DFT-r2SCAN predicts that the (001) surface of ZrVP (Pnma) (11.7 Å film) has an electronic density of states near the Fermi level (within about 0.2 eV) of 0.710 states/eV per atom.
DFT-PBE predicts that delta′-NbN (P63/mmc) has an electronic density of states near the Fermi level (within about 0.2 eV) of 0.198 states/eV per atom and a mean Fermi speed of 4.763 10⁵ m/s.
DFT-r2SCAN predicts that a sheet of NbWS₂Te₂ (remark: doubtful) has an electronic density of states near the Fermi level (within about 0.4 eV) of 0.469 states/eV per atom.
LAK gives La₂ScAlO₆ (R3̄, no. 148) a calculated VBM–CBM gap of 5.0 eV.
HSE06@PBE predicts that tetragonal γ-LiAlO₂ has a calculated VBM–CBM gap of 6.3 eV.
DFT (LDA) predicts that a neutral S vacancy (site 1 of 4) in Mo3ReS8 (Pmm2) (24-atom cell) (remark: doubtful) has an electronic density of states near the Fermi level (within about 0.4 eV) of 0.326 states/eV per atom.
DFT-PBEsol gives a sheet of B₂CS (remark: doubtful) a valence band maximum below the vacuum level of 4.9 eV.
DFT (LDA) gives Al₂GaP₂As (P3m1, no. 156) a volume per atom of 21 A^3/atom.
TPSS gives the (1 0 0) surface of GeSiO₄ (Cmmm, no. 65) (6.1 Å thick film) a valence band maximum below the vacuum level of 8.2 eV.
DFT-PBE gives the (110) surface of chalcopyrite AgGaS2 (I-42d) (8.2 Å film) an E_vac − E_CBM of 4.3 eV.
rSCAN predicts that the (0 0 1) surface of rock salt AlAs (Fm3̄m, no. 225) (13.1 Å thick film) has a calculated VBM–CBM gap of 0.0 eV. Measurements on bulk AlAs (F-43m) find a band gap of 2.16 eV (298 K).
PBE+D3(BJ) predicts that an antimony-for-tin substitution (Sb_Sn) (site 3 of 5) in Sn₅Ge₄Si (Cm, no. 8) (site fraction 1/15) (remark: doubtful: it includes the strain energy of another functional's geometry) has a substitution energy of 0.3 eV.
AM05 predicts that the (112̄0) surface of 2H delafossite AuAlO₂ (7.3 Å thick film) has a valence band maximum below the vacuum level of 4.9 eV.
revTPSS predicts that BN (F4̄3m, no. 216) has a calculated smallest direct gap of 9.202 eV. In experiments on BN (hexagonal (h-BN), P63/mmc), the smallest direct gap is 6.45 eV (film, doped, 300 K, photocurrent excitation spectroscopy).
DFT (LDA) gives the (1 0 0) surface of NiAl₅ (C2/m, no. 12) (13.3 Å thick film) a calculated VBM–CBM gap of 0.0 eV.
DFT-PBE gives the (001) surface of TaSi2 (I4/mmm) (4.1 Å film) an E_vac − E_F of 4.5 eV. In experiments on TaSi2 (P6222), the work function is 4.71 eV (298 K).
DFT-PBEsol predicts that the (1 0 0) surface of TiSi (Cmmm, no. 65) (7.2 Å thick film) has a surface energy γ of 1.7 J/m^2.
SevenNet-l3i5 (machine-learned potential) gives the (0 1 0) surface of In₂Hf₂O₇ (C2/m, no. 12) (9.0 Å thick film) a surface energy γ of 0.8 J/m^2.
DFT-PBEsol predicts that the (0 0 1) surface of TiAl (C2/m, no. 12) (17.3 Å thick film) has an E_vac − E_F of 3.8 eV.
SevenNet-0 (machine-learned potential) predicts that PdPtGe₂ (Pmn2₁, no. 31) has an E_f of -0.5 eV atom⁻¹.
DFT-PBEsol predicts that α-ThSi2-type LaSi₂ has a cell parameter a of 4.279 Å, a c of 13.78 Å, a D_calc of 5.135 g/cc, a mean distance to the closest neighbouring atom of 2.604 Å and a shortest interatomic distance of 2.345 Å. Measurements on it find a = 4.305, c = 13.84 Å and a density of 5.05 g/cm³ (α-ThSi2 type).
PBE+D3 gives a sheet of AlBN2 an E_vac − E_CBM of 2.0 eV.
vdW-DF predicts that VSe2 (P-3m1) has an electronic density of states near the Fermi level (within about 0.2 eV) of 0.568 states/eV per atom, a mean Fermi speed of 3.278 10⁵ m/s, a spin polarization near the Fermi level of -2.31 % and a largest on-site spin moment of 0.615 μB.
DFT (LDA) gives the (112̄0) surface of LiNbO₂ (P6₃/mmc, no. 194) (7.2 Å thick film) a surface energy γ of 2.7 J/m^2.
HSE06@PBE gives neutral antisite tellurium on the lead sublattice (Te_Pb) in PbZnSeTe (R3m, no. 160) (28 atoms per supercell) a calculated largest gap near E_F of 0.708 eV and a calculated energy gap between occupied and unoccupied states of 0.708 eV.
DFT (LDA) predicts that a sheet of In₄TeSeS₂ (Pm, no. 6) (2-layer stack) (remark: doubtful) has a directional harmonic mean hole mass ⟨1/m_h*⟩⁻¹ of 2.743 m_e.
DFT-PBEsol gives the (11-20) surface of NaNbO3 (R3c) (5.5 Å film) a valence band maximum below the vacuum level of 5.8 eV.
DFT-PBE gives Mg₃PSb (Cmme, no. 67) an electronic density of states near the Fermi level (within about 0.4 eV) of 0.234 states/eV per atom.
PBEsol+U predicts that Ba₂ZrTiO₆ (P4mm, no. 99) has a volume per atom of 14 A^3/atom.
DFT-PBEsol gives the (112̄0) surface of TiTaC₂ (R3̄m, no. 166) (4.6 Å thick film) a surface energy γ of 4.0 J/m^2.
PBEsol+D3(BJ) predicts that a (001) film of CaAg (thickness: approx. 14 Å) has an E_vac − E_F of 3.1 eV.
DFT (LDA) predicts that Sr₂N (R3̄m, no. 166) (remark: doubtful: it includes the strain energy of another functional's geometry) has an E_f of -0.8 eV atom⁻¹.